the Hubbard-I limit (on PBEsol, with multiplets scaled to measurement) run on SmRuSi (P4/nmm, no. 129) finished: height of the empty 4f level above the Fermi level = 1.07 eV, valence of the lanthanide in the Hubbard-I limit = 3
the Hubbard-I limit (on PBEsol, with multiplets scaled to measurement) run on Ca3SmMgCu (F-43m, no. 216) finished: height of the empty 4f level above the Fermi level = 0.48 eV, valence of the lanthanide in the Hubbard-I limit = 3
the Hubbard-I limit (on PBEsol, with multiplets scaled to measurement) run on SmTlPb2 (P4/mmm) finished: height of the empty 4f level above the Fermi level = 0.40 eV, valence of the lanthanide in the Hubbard-I limit = 3